How well do first-principles methods describe Mn2(HPO3)F2 (Pnma)?

Volume: measured: 11.86 Å³/atom (100 K, diffraction) | calculated: r²SCAN+U 11.93 Å³/atom